First-principles data

Task: estimate the DFT (PBE) result for Y substituting for Sr in double perovskite Sr2CoReO6 (with 10% yttrium).
Answer: net spin moment of the cell 9 μB and largest spin moment on one atom 2.322 μB

Task: estimate the DFT (PBEsol) result for a neutral Al-on-Cu antisite defect in fluorite-type Al2Cu (24-site supercell, μ_Al at the Al-rich limit).
Answer: formation energy 0.70 eV

Task: estimate the SCAN result for LaCe2Ir9 [No. 160] (remark: doubtful: the average over energy may be far from the value at the Fermi level itself, and can even change the other way).
Answer: density of states within about 0.4 eV of the Fermi level 1.124 states/eV per atom

Q: What does DFT (PBEsol) give for the (110) face of rocksalt europium monoxide (3.5 Å slab)?
A: The mean distance to the nearest neighbour is 2.224 Å, the distance between the film's outermost nuclei is 1.794 Å and the shortest distance between two atoms is 2.224 Å.

Q: What does MS2 give for Ga substituting for Si in Ti2Pt2GeSi [No. 31] (site fraction 1/4)?
A: The density of states within about 0.4 eV of the Fermi level is 0.492 states/eV per atom.

Task: estimate the DFT (PBE) result for the (010) surface of SrZrAl2Ge2 [Imm2] (6.4 Å film).
Answer: density of states within about 0.2 eV of the Fermi level 0.717 states/eV per atom

Task: estimate the HSEsol result for the (110) surface of In3PAs2 [C2221] (5.7 Å film).
Answer: computed band gap 1.68 eV
Measurements on bulk In3PAs2 (alloy, F-43m) find a band gap of 0.7 eV (0 K, transmission edge and photoluminescence).

Task: estimate the r²SCAN+D3(BJ) result for LiAuI4 [No. 14].
Answer: computed smallest direct gap 0.744 eV

Task: estimate the DFT (PBE) result for the (001) face of Al2Ge2O7 [No. 15] (4.6 Å slab).
Answer: electron affinity 3.29 eV

Q: What does DFT (PBEsol) give for nickel trialuminide [No. 12]?
A: The volume is 13.9 Å³/atom.

Q: What does DFT (PBEsol) give for gallium nitride?
A: The mean electronic relative permittivity is 5.906 and the long-wavelength refractive index (mean over directions) is 2.430.
Experimentally, it has an electronic permittivity of 5.35 (wurtzite, high-frequency) and a refractive index of 2.6 (near the band-gap wavelength).

Task: estimate the DFT (r2SCAN) result for YVSi2S2 [P4mm].
Answer: computed band gap 0.00 eV

Task: estimate the DFT (PBEsol) result for Cd substituting for Al in YGaAl2N4 [No. 111] (site fraction 1/8).
Answer: computed widest gap near the Fermi level 1.621 eV and computed gap between filled and empty levels 0.000 eV

Task: estimate the DFT (PBEsol) result for a (11-20) film of MgZnSe2 (about 8 Å thick, with Te for the outermost Se).
Answer: electron affinity 3.61 eV

Q: What does PBE0 give for sodium lanthanum titanate [No. 121]?
A: The computed widest gap near the Fermi level is 4.295 eV and the computed gap between filled and empty levels is 4.295 eV.

Q: What does MS2 give for Mg substituting for Si (next to 1 Ge and 3 Si) in ordered Ge0.25Si0.75 [No. 156] (site fraction 1/27) (remark: doubtful: it includes the strain energy of another functional's geometry)?
A: The substitution energy is 2.25 eV.